DFT results

Q: What does r²SCAN give for LaCuAuGe2 (I-4m2)?
A: The unit-cell parameter a is 4.317 Å, the cell parameter along the c axis is 10.48 Å, the density ρ is 9.260 g/cm3 and the average nearest-neighbor distance ⟨d_NN⟩ is 2.681 Å.

Q: What does r²SCAN give for PtSbS (P213)?
A: The unit-cell parameter a is 6.243 Å, the density ρ is 9.526 g/cm3, the average nearest-neighbor distance ⟨d_NN⟩ is 2.544 Å, the distance from antimony to the closest atom in its first coordination shell is 2.528 Å and the largest Sb–ligand distance in the first coordination shell is 2.638 Å.
When it is measured, a = 6.174 Å (ullmannite-type cubic, 300 K, powder X-ray diffraction).